Relaxed structures from a DFT study of Na on Ga's site in Ga2O3 (C2/m)

They can include metastable forms and reference structures, such as a clean host or a free molecule. Learned potentials proposed many of the starting structures, and made any amorphous part.

A periodic cell (Ga31NaO48, net moment 2 μB), relaxed in HSE06:
80
Lattice="7.5168 1.5199 -5.6385 -6.1282 7.5993 -0.0024 4.7396 7.5993 5.6432" pbc="T T T"
O 3.413 6.043 -5.272
Ga 5.343 6 -4.707
Ga 5.313 3.01 -4.602
O 7.215 3.057 -4.26
O 1.077 7.582 -4.262
Ga 8.203 4.576 -3.985
Ga 2.063 6.064 -4.001
Ga 2.063 9.118 -4.019
O 4.976 4.536 -3.469
O 4.977 1.512 -3.436
O 4.862 7.384 -3.272
O 2.515 3.058 -2.209
O 2.573 6.117 -2.232
O 8.736 7.565 -2.181
O 2.551 9.112 -2.234
O 2.62 12.125 -2.227
Ga 5.451 4.557 -1.709
Ga -0.729 6.075 -1.65
Ga -0.718 9.14 -1.654
Ga 5.482 7.556 -1.495
Ga 5.472 10.652 -1.504
O 0.302 4.574 -1.381
O 6.479 6.046 -1.368
O 0.254 7.605 -1.351
O 6.43 9.106 -1.43
O 0.314 10.648 -1.393
O 6.438 12.171 -1.347
Ga 2.202 4.576 -1.067
Ga 2.173 7.613 -1.053
Ga 8.378 9.111 -1.065
Ga 2.206 10.623 -1.056
Ga 2.209 1.508 -1.026
Ga 8.381 6.058 -1.036
O 4.113 4.623 -0.407
O -2.071 5.885 -0.418
O 10.243 9.108 -0.353
O -2.064 9.32 -0.421
O 4.113 13.651 -0.364
O 4.083 7.613 -0.325
O 4.085 10.627 -0.321
O -4.258 7.6 0.238
O 2.057 6.079 0.332
O 2.052 9.134 0.343
O 2.026 3.084 0.368
O 8.176 7.6 0.355
O 8.161 10.614 0.354
O 2.039 12.153 0.354
Ga -2.17 10.729 0.916
Na -2.218 7.599 0.979
Ga 3.93 6.11 1.053
Ga 3.918 9.125 1.084
Ga 3.915 12.163 1.066
Ga 3.926 15.193 1.053
O 5.85 6.1 1.346
O 5.846 9.111 1.34
O -0.302 4.588 1.418
O -0.297 10.622 1.383
O 5.825 12.138 1.373
O -0.18 7.597 1.48
Ga 0.752 6.091 1.675
Ga 6.856 7.603 1.677
Ga 0.735 9.112 1.675
Ga 6.837 10.629 1.667
Ga 0.683 12.16 1.651
O 3.606 4.579 2.166
O 3.568 7.61 2.222
O 3.563 10.648 2.213
O 3.581 13.678 2.204
O -2.655 9.333 2.356
O 1.119 12.156 3.419
O 1.215 15.204 3.426
O 1.19 9.134 3.456
Ga -2.086 12.155 3.943
Ga 4.072 7.601 3.993
Ga 4.063 10.649 3.971
O 5.041 9.134 4.221
O -1.1 13.662 4.225
Ga 0.827 10.649 4.583
Ga 0.815 13.695 4.608
O 2.719 10.594 5.263

A periodic cell (Ga31NaO48, charge +1, net moment 3 μB), relaxed in HSE06 with forces of up to 0.11 eV/Å left:
80
Lattice="7.5168 1.5199 -5.6385 -6.1282 7.5993 -0.0024 4.7396 7.5993 5.6432" pbc="T T T"
O 3.405 6.047 -5.266
Ga 5.327 5.988 -4.71
Ga 5.306 3.005 -4.599
O 7.201 3.05 -4.265
O 1.058 7.576 -4.231
Ga 8.195 4.555 -3.991
Ga 2.051 6.058 -4.004
Ga 2.045 9.11 -4.028
O 4.973 4.53 -3.47
O 4.978 1.5 -3.425
O 4.877 7.365 -3.27
O 2.528 3.05 -2.214
O 2.547 6.121 -2.232
O 8.718 7.58 -2.188
O 2.536 9.101 -2.239
O 2.614 12.126 -2.233
Ga 5.451 4.551 -1.71
Ga -0.747 6.066 -1.639
Ga -0.737 9.145 -1.643
O 6.446 9.109 -1.575
Ga 5.489 7.548 -1.492
Ga 5.468 10.661 -1.504
O 0.3 4.574 -1.382
O 6.483 6.04 -1.366
O 0.313 10.641 -1.389
O 6.437 12.175 -1.346
O 0.213 7.604 -1.178
Ga 2.204 4.569 -1.087
Ga 2.186 7.612 -1.063
Ga 2.207 10.627 -1.073
Ga 2.206 1.507 -1.02
Ga 8.377 6.048 -1.029
Ga 8.381 9.112 -1.043
O 4.109 4.629 -0.412
O -2.073 5.892 -0.394
O 10.241 9.11 -0.355
O -2.066 9.314 -0.397
O 4.104 13.654 -0.368
O 4.091 7.619 -0.33
O 4.083 10.619 -0.326
O -4.272 7.597 0.24
O 2.069 6.088 0.326
O 8.17 7.608 0.343
O 2.064 9.13 0.333
O 8.153 10.608 0.341
O 2.019 3.088 0.366
O 2.041 12.148 0.356
Ga -2.186 10.743 0.913
Na -2.262 7.6 1.023
Ga 3.952 6.12 1.052
Ga 3.942 9.125 1.081
Ga 3.91 12.161 1.073
Ga 3.919 15.188 1.052
O 5.858 6.115 1.345
O 5.866 9.113 1.291
O -0.302 4.583 1.414
O -0.123 7.6 1.432
O -0.298 10.639 1.387
O 5.817 12.131 1.373
Ga 0.844 5.987 1.678
Ga 6.868 7.613 1.687
Ga 0.826 9.223 1.675
Ga 6.838 10.633 1.667
Ga 0.688 12.185 1.656
O 3.591 4.597 2.163
O 3.57 7.616 2.216
O 3.548 10.637 2.208
O 3.578 13.682 2.216
O -2.65 9.357 2.356
O 1.167 9.122 3.446
O 1.124 12.158 3.424
O 1.221 15.207 3.433
Ga -2.089 12.157 3.941
Ga 4.074 7.603 3.99
Ga 4.062 10.649 3.967
O 5.044 9.137 4.208
O -1.104 13.662 4.228
Ga 0.819 10.657 4.591
Ga 0.809 13.698 4.615
O 2.708 10.59 5.252

A periodic cell (Ga31NaO48, net moment 2 μB), relaxed in DD-RSH-CAM:
80
Lattice="7.5168 1.5199 -5.6385 -6.1282 7.5993 -0.0024 4.7396 7.5993 5.6432" pbc="T T T"
O 3.419 6.042 -5.253
Ga 5.352 5.993 -4.729
Ga 5.32 3.011 -4.608
O 7.22 3.058 -4.272
O 1.083 7.58 -4.276
Ga 8.194 4.578 -3.981
Ga 2.055 6.061 -3.995
Ga 2.052 9.116 -4.026
O 5.018 4.538 -3.476
O 5.016 1.511 -3.445
O 4.944 7.396 -3.279
O 2.469 3.059 -2.202
O 2.514 6.11 -2.22
O 8.699 7.565 -2.172
O 2.515 9.112 -2.234
O 2.561 12.131 -2.215
Ga 5.457 4.56 -1.71
Ga -0.722 6.07 -1.654
Ga -0.714 9.143 -1.661
Ga 5.492 7.561 -1.472
Ga 5.485 10.65 -1.481
O 0.29 4.568 -1.37
O 6.431 9.107 -1.399
O 0.305 10.649 -1.386
O 6.468 6.048 -1.349
O 0.241 7.606 -1.344
O 6.431 12.174 -1.332
Ga 2.186 4.578 -1.06
Ga 2.161 7.611 -1.051
Ga 8.375 9.113 -1.055
Ga 2.194 10.625 -1.053
Ga 2.199 1.507 -1.022
Ga 8.371 6.055 -1.031
O 4.105 4.622 -0.422
O -2.08 5.87 -0.445
O 10.235 9.11 -0.365
O -2.073 9.335 -0.449
O 4.103 13.65 -0.378
O 4.074 7.61 -0.333
O 4.077 10.628 -0.334
O -4.251 7.599 0.247
O 2.065 6.077 0.345
O 2.059 9.138 0.349
O 2.035 3.08 0.389
O 8.183 7.598 0.37
O 8.166 10.615 0.371
O 2.044 12.153 0.371
Na -2.183 7.602 0.934
Ga -2.161 10.739 0.891
Ga 3.932 6.11 1.049
Ga 3.933 15.192 1.045
Ga 3.919 9.126 1.076
Ga 3.919 12.162 1.059
O 5.851 6.102 1.341
O 5.847 9.111 1.336
O -0.297 4.59 1.405
O -0.291 10.621 1.372
O 5.829 12.135 1.362
O -0.155 7.599 1.481
Ga 0.673 12.161 1.65
Ga 0.752 6.089 1.679
Ga 6.849 7.604 1.675
Ga 0.737 9.116 1.677
Ga 6.829 10.629 1.67
O 3.645 4.577 2.161
O 3.6 7.612 2.216
O 3.599 10.646 2.207
O 3.619 13.676 2.197
O -2.56 9.32 2.348
O 1.074 12.154 3.423
O 1.174 15.204 3.427
O 1.15 9.139 3.466
Ga -2.081 12.155 3.943
Ga 4.073 7.599 3.991
Ga 4.066 10.645 3.971
O 5.031 9.13 4.234
O -1.11 13.663 4.235
Ga 0.818 10.653 4.593
Ga 0.806 13.695 4.61
O 2.711 10.593 5.251

A periodic cell (Ga31NaO48, charge +1, net moment 3 μB), relaxed in DD-RSH-CAM:
80
Lattice="7.5168 1.5199 -5.6385 -6.1282 7.5993 -0.0024 4.7396 7.5993 5.6432" pbc="T T T"
O 3.412 6.048 -5.248
Ga 5.336 5.982 -4.734
Ga 5.31 3.005 -4.605
O 7.205 3.048 -4.279
O 1.065 7.574 -4.259
Ga 8.186 4.55 -3.987
Ga 2.04 6.055 -4.002
Ga 2.033 9.108 -4.036
O 5.016 4.535 -3.478
O 5.013 1.501 -3.437
O 4.977 7.382 -3.279
O 2.481 3.052 -2.208
O 2.49 6.112 -2.223
O 8.678 7.58 -2.176
O 2.505 9.102 -2.242
O 2.555 12.134 -2.222
Ga 5.456 4.554 -1.712
Ga -0.727 9.144 -1.653
Ga -0.734 6.065 -1.647
Ga 5.498 7.557 -1.465
O 6.445 9.11 -1.498
Ga 5.481 10.658 -1.475
O 0.288 4.567 -1.371
O 0.304 10.643 -1.384
O 6.47 6.043 -1.347
O 6.43 12.178 -1.332
O 0.209 7.605 -1.203
Ga 2.188 4.569 -1.083
Ga 2.167 7.609 -1.068
Ga 2.194 10.63 -1.073
Ga 2.197 1.507 -1.019
Ga 8.365 6.045 -1.019
Ga 8.374 9.113 -1.024
O 4.1 4.628 -0.426
O -2.08 5.875 -0.426
O 10.231 9.113 -0.368
O -2.073 9.332 -0.429
O 4.093 13.652 -0.383
O 4.075 7.616 -0.34
O 4.071 10.62 -0.337
O -4.263 7.596 0.25
O 2.072 6.086 0.341
O 2.066 9.132 0.34
O 2.027 3.084 0.387
O 8.177 7.605 0.361
O 8.158 10.611 0.361
O 2.043 12.148 0.372
Ga -2.177 10.751 0.887
Ga 3.953 6.12 1.044
Na -2.236 7.601 0.966
Ga 3.925 15.186 1.046
Ga 3.942 9.124 1.073
Ga 3.911 12.162 1.066
O 5.856 6.119 1.338
O 5.863 9.113 1.301
O -0.295 4.582 1.403
O -0.29 10.641 1.376
O 5.819 12.129 1.36
O -0.095 7.601 1.456
Ga 0.857 5.965 1.69
Ga 6.859 7.615 1.685
Ga 0.841 9.248 1.684
Ga 6.827 10.633 1.67
Ga 0.677 12.192 1.655
O 3.629 4.595 2.156
O 3.597 7.616 2.209
O 3.578 10.634 2.202
O 3.614 13.679 2.206
O -2.537 9.34 2.348
O 1.077 12.155 3.428
O 1.179 15.207 3.435
O 1.126 9.125 3.457
Ga -2.085 12.157 3.941
Ga 4.074 7.602 3.987
Ga 4.063 10.644 3.965
O 5.032 9.133 4.226
O -1.113 13.664 4.235
Ga 0.809 10.661 4.603
Ga 0.801 13.697 4.615
O 2.7 10.59 5.239
